Q: What does r2SCAN give for Na substituting for Cu (site 2 of 2) in Cu2ZnGeTe4 in I-4 (1 in 8)?
A: The substitution energy is -0.9 eV.

Q: What does PET-OMAD-S (machine-learned potential) give for the 2H-copper aluminum oxide(10-10) surface in No. 194 (7.4 Å film)?
A: The surface energy is 1.0 J/m².

Task: estimate the HSE06 result for the TiNiP(001) surface in No. 62 (3.4 Å film).
Answer: average DOS within approximately ±0.2 eV of the Fermi level 0.593 states/eV per atom

Task: estimate the rVV10 result for a free-standing 2D crystal of Ga2TeS in No. 186 (1 layer).
Answer: energy of cleavage 0.3 J/m²

Q: What does PBEsol+SOC give for CoNi2Cu in I4/mmm?
A: The average DOS within approximately ±0.2 eV of the Fermi level is 1.142 states/eV per atom, the max. atomic spin moment m_s is 1.653 μ_B and the maximum magnitude of the site-projected orbital moment is 0.070 μ_B.

In the lab, bulk AgInS2 (Pna21) shows a band gap of 1.98 eV (300 K, polarized electroreflectance).
Task: estimate the HSE06 result for the orthorhombic silver indium sulfide(100) surface (10.5 Å film).
Answer: calculated minimum vertical band gap 1.858 eV

Task: estimate the HSE06 result for a neutral Ru antisite on the P site in BaRu2BP in No. 107 (25-atom cell).
Answer: average DOS within approximately ±0.4 eV of the Fermi level 0.331 states/eV per atom

Q: What does HSE06 give for an Ag substitutional on Cu (site 2 of 2) in Cu3TaSe2Te2 in No. 35 (1 in 12)?
A: The calculated widest band gap in the vicinity of the Fermi level is 1.914 eV and the calculated energy gap between occupied and unoccupied states is 1.914 eV.

Task: estimate the r²SCAN+SOC result for Pd substituting for Ag in ScAgGa in P-6m2 (16.7% Pd).
Answer: average DOS within approximately ±0.4 eV of the Fermi level 0.565 states/eV per atom

Q: What does optB88-vdW give for the Mg2PtPd3(100) surface in No. 65 (6.0 Å film)?
A: The average DOS within approximately ±0.2 eV of the Fermi level is 0.685 states/eV per atom.

Task: estimate the HSE06 result for a neutral Ca antisite on the Au site in CaAuF4 in No. 140 (24-atom cell, from the pure elements) (remark: doubtful: it includes the strain energy of another functional's geometry).
Answer: defect formation enthalpy ΔH_f -9.9 eV

Task: estimate the SevenNet-0 (machine-learned potential) result for the Ca2BiF(100) surface in No. 129 (11.6 Å film).
Answer: surface energy 0.3 J/m²

Task: estimate the DD-r²SCANH result for Y2VPO8 in I-4m2.
Answer: calculated widest band gap in the vicinity of the Fermi level 6.040 eV and calculated energy gap between occupied and unoccupied states 6.040 eV

Q: What does r2SCAN give for the Ti4NiGaN2(11-20) surface in No. 187 (7.4 Å film)?
A: The mean nearest-neighbour distance is 2.137 angstrom, the extent of the slab's atomic coordinates along the surface normal is 5.901 angstrom and the shortest interatomic distance d_min is 1.939 angstrom.

Q: What does rVV10 give for a neutral Se vacancy (site 3 of 4) in TiPt3Se8 in P-3m1 (36-atom cell, from the pure elements)?
A: The defect formation enthalpy ΔH_f is 2.0 eV.

Q: What does SG4 give for a neutral Zr antisite on the Nb site in Zr2Nb in No. 129 (24-atom cell)?
A: The average DOS within approximately ±0.4 eV of the Fermi level is 1.497 states/eV per atom.